Calculated properties

## indium oxide hydroxide in Pmn2₁
HSE06 results
theoretical band gap: 3.53 eV
measured: optical gap 3.7 eV (at an unstated temperature, by diffuse reflectance, on a powder)

## HfP2S6 in Fdd2
r2SCAN+rVV10 results
theoretical band gap: 2.58 eV